Simulation summary

Task: estimate the DFT (PBE) result for AgCuAl2 (Pmm2, no. 25) (uniaxial strain ∥ [001]: +3%).
Answer: N(E) within ~0.2 eV of E_F 0.274 states/eV per atom, Fermi velocity averaged over the Fermi surface 8.299 10⁵ m/s, strain-induced change in total energy 3.335 meV/atom and uniaxial stress (+ tensile, − compressive) 2.201 GPa

Task: estimate the DFT (PBE) result for MnCoPd3Ni3 (P-4m2, no. 115).
Answer: N(E) within ~0.2 eV of E_F 1.073 states/eV per atom, spin polarisation in the vicinity of the Fermi level -64.24 % and maximum spin magnetic moment on a single atom 3.526 μB

Q: What does DFT (PBE) give for rock salt ZrS (remark: doubtful)?
A: The N(E) within ~0.2 eV of E_F is 0.663 states/eV per atom.

Task: estimate the GFN1-xTB (tight binding) result for Nb2Mo2Se5S (Pm, no. 6) (+1.6% (001) biaxial strain).
Answer: N(E) within ~0.2 eV of E_F 0.505 states/eV per atom, strain-induced change in total energy 3.566 meV/atom and mean in-plane stress σ_∥ (positive = tensile) 1.675 GPa

Q: What does RPBE give for LiAg2 (P-62m, no. 189) (uniaxial strain ∥ [1-100]: -1.2%) (remark: doubtful: the k-mesh, or the interpolation on it, may be too coarse)?
A: The N(E) within ~0.2 eV of E_F is 0.253 states/eV per atom.

Q: What does rVV10 give for ordered NiGe0.25Si0.75 (R3, no. 146) (-1.2% (0001) biaxial strain)?
A: The N(E) within ~0.2 eV of E_F is 0.361 states/eV per atom.

Task: estimate the DFT (PBE) result for PtNi3GeSi3 (Pm) (+1.5% uniaxial strain along [001]).
Answer: N(E) within ~0.2 eV of E_F 0.351 states/eV per atom, strain-induced change in total energy 1.333 meV/atom and uniaxial stress (+ tensile, − compressive) 1.907 GPa

Task: estimate the DFT (PBEsol) result for a sheet of SnWO3.
Answer: N(E) within ~0.2 eV of E_F 0.553 states/eV per atom

Q: What does DFT (PBEsol) give for Ir2Pd (I4/mmm, no. 139) (-3% strain along [001], no Poisson relaxation)?
A: The N(E) within ~0.2 eV of E_F is 1.235 states/eV per atom.

Q: What does DFT (r2SCAN) give for W2CuAl5 (P4/mmm, no. 123) (uniaxial strain ∥ [100]: +1.6%)?
A: The N(E) within ~0.2 eV of E_F is 0.096 states/eV per atom, the strain-induced change in total energy is 1.997 meV/atom and the uniaxial stress (+ tensile, − compressive) is 3.054 GPa.

Q: What does DFT (PBE) give for Si3Ge2Sn (P3m1, no. 156) (uniaxial strain ∥ [0001]: -0.5%)?
A: The N(E) within ~0.2 eV of E_F is 0.064 states/eV per atom, the strain-induced change in total energy is 0.252 meV/atom and the uniaxial stress (+ tensile, − compressive) is -0.680 GPa.

Q: What does DFT (LDA) give for rock salt HfC?
A: The N(E) within ~0.2 eV of E_F is 0.147 states/eV per atom.

Task: estimate the PW91 result for simple cubic Si (under 10 GPa).
Answer: N(E) within ~0.2 eV of E_F 0.403 states/eV per atom and Fermi velocity averaged over the Fermi surface 13.26 10⁵ m/s

Task: estimate the DFT (r2SCAN) result for HgSn2 (Fm-3m) (remark: doubtful).
Answer: N(E) within ~0.2 eV of E_F 0.325 states/eV per atom and Fermi velocity averaged over the Fermi surface 7.271 10⁵ m/s

Q: What does DFT (PBE) give for HfNi5 (F-43m)?
A: The N(E) within ~0.2 eV of E_F is 1.052 states/eV per atom.

Task: estimate the DFT (LDA) result for simple cubic Sb.
Answer: N(E) within ~0.2 eV of E_F 0.491 states/eV per atom and Fermi velocity averaged over the Fermi surface 15.79 10⁵ m/s

Task: estimate the DFT (PBEsol) result for PtCo3Si4 (Amm2) (+1% biaxial strain in the (010) plane).
Answer: N(E) within ~0.2 eV of E_F 0.598 states/eV per atom, spin polarisation in the vicinity of the Fermi level -21.36 %, maximum spin magnetic moment on a single atom 0.419 μB, strain-induced change in total energy 1.778 meV/atom and mean in-plane stress σ_∥ (positive = tensile) 2.683 GPa

Q: What does DFT (PBEsol) give for Ca2AgGa (Amm2)?
A: The N(E) within ~0.2 eV of E_F is 0.811 states/eV per atom and the Fermi velocity averaged over the Fermi surface is 4.080 10⁵ m/s.

Task: estimate the DFT (PBE) result for CdSiSb2 (P4/mmm, no. 123).
Answer: N(E) within ~0.2 eV of E_F 0.474 states/eV per atom

Task: estimate the DFT (PBE) result for SrPbP (P-6m2, no. 187).
Answer: N(E) within ~0.2 eV of E_F 0.329 states/eV per atom and Fermi velocity averaged over the Fermi surface 6.610 10⁵ m/s

Task: estimate the DFT (r2SCAN) result for B2 RhAl (under 5 GPa).
Answer: N(E) within ~0.2 eV of E_F 0.223 states/eV per atom, Fermi velocity averaged over the Fermi surface 6.332 10⁵ m/s, free-carrier plasma energy averaged over all directions 5.014 eV and (ρλ)_avg over directions 17.41 10⁻¹⁶ Ω m²

Q: What does DFT (PBEsol) give for Li3AuI4 (I4/mmm, no. 139)?
A: The N(E) within ~0.2 eV of E_F is 0.092 states/eV per atom.

Q: What does optB86b-vdW give for SnCoH3 (Cmcm)?
A: The N(E) within ~0.2 eV of E_F is 0.479 states/eV per atom.

Task: estimate the DFT (LDA) result for TaVB2 (R-3m, no. 166).
Answer: N(E) within ~0.2 eV of E_F 0.257 states/eV per atom and Fermi velocity averaged over the Fermi surface 4.545 10⁵ m/s

Task: estimate the LDA (VWN) result for PtNi3Al4 (P4/mmm, no. 123) (shear strain of +5.4% between the [001] and [110] directions).
Answer: N(E) within ~0.2 eV of E_F 0.402 states/eV per atom

Q: What does PBE+D3(BJ) give for ZrV2SSe5 (P3m1, no. 156) (-3.6% (0001) biaxial strain)?
A: The N(E) within ~0.2 eV of E_F is 0.465 states/eV per atom, the spin polarisation in the vicinity of the Fermi level is -0.59 %, the maximum spin magnetic moment on a single atom is 0.681 μB, the strain-induced change in total energy is 16.91 meV/atom and the mean in-plane stress σ_∥ (positive = tensile) is -3.929 GPa.

Q: What does revPBE give for ordered W0.5Mo0.5N (P-3m1, no. 164) (+2% (11-20) biaxial strain)?
A: The N(E) within ~0.2 eV of E_F is 0.469 states/eV per atom and the Fermi velocity averaged over the Fermi surface is 7.020 10⁵ m/s.

Task: estimate the DFT (r2SCAN) result for Ni (Im-3m, no. 229).
Answer: N(E) within ~0.2 eV of E_F 1.116 states/eV per atom, Fermi velocity averaged over the Fermi surface 3.864 10⁵ m/s, spin polarisation in the vicinity of the Fermi level -72.10 %, maximum spin magnetic moment on a single atom 0.693 μB and total energy with respect to the face-centered cubic phase 119.1 meV/atom
In experiments on Ni (Fm-3m), the ordered moment is 0.6 μB (for Ni, reduced to saturation at 0 K).

Task: estimate the LDA (VWN) result for 3R-TaS2 (R3m) (started as R3m (form 1)).
Answer: N(E) within ~0.2 eV of E_F 0.745 states/eV per atom and Fermi velocity averaged over the Fermi surface 2.777 10⁵ m/s

Q: What does DFT (LDA) give for NaCl-type InTe (-1% (001) biaxial strain)?
A: The N(E) within ~0.2 eV of E_F is 0.418 states/eV per atom, the strain-induced change in total energy is 2.489 meV/atom and the mean in-plane stress σ_∥ (positive = tensile) is -1.221 GPa.

Task: estimate the DFT (PBE) result for ordered Hf0.8Zr0.2C (I4/mmm, no. 139) ((001)-plane biaxial strain: +1.5%, cell clamped out of plane).
Answer: N(E) within ~0.2 eV of E_F 0.136 states/eV per atom, strain-induced change in total energy 10.10 meV/atom and mean in-plane stress σ_∥ (positive = tensile) 8.319 GPa

Task: estimate the rev-vdW-DF2 result for Pb3Ge2 (R-3m, no. 166).
Answer: N(E) within ~0.2 eV of E_F 0.523 states/eV per atom